DFT results

Within r2SCAN+rVV10, Ir2LiTe4 (space group P-3m1, No. 164) is found to have an atomic volume of 22.5 Å^3/atom.

CrGaSe3 (space group P31c, No. 159) was studied in r2SCAN+rVV10, where its atomic volume equals 23.1 Å^3/atom. In the lab, CrGaSe3 (Pnma) shows a volume of 23.41 Å³/atom (diffraction).

Hg2Li (space group P6/mmm, No. 191) was studied in r2SCAN, where its atomic volume equals 21.4 Å^3/atom.

AlCu3O6SnZn (space group C2, No. 5) was studied in r2SCAN, where its atomic volume equals 11.5 Å^3/atom.